Computed values

Compound, Space group, lab value, Theory, Average volume per atom [Å^3/atom]
GaHgF4, P2/m, -, r2SCAN, 16.2
SiHClF6, P1, -, r²SCAN+D4, 16.5
BaRbTeCl, R3m, -, r2SCAN, 41.3
BiSnNa, P6_3mc, -, r²SCAN+rVV10, 32.6
LiNbO3-type SnMgO3, -, -, HSE06, 11.1
MgHgCd2Te4, C2, -, r²SCAN+rVV10, 32.2
PdCu2Cs4S6, P-1, -, r²SCANh, 29.3
AcAuPb, P63mc, -, r2SCAN, 29.6
CsBrF, I4/mmm, -, r²SCAN+rVV10, 29.8
CaPtN, P4/mmm, -, PBEsol, 16.2
RbAsCl6, R-3, -, r²SCAN+rVV10, 25.8
AuCs, P6_3/mmc, "AuCs (Pm-3m): volume = 38.60 Å³/atom (293 K, diffraction)", r²SCAN+rVV10, 38.7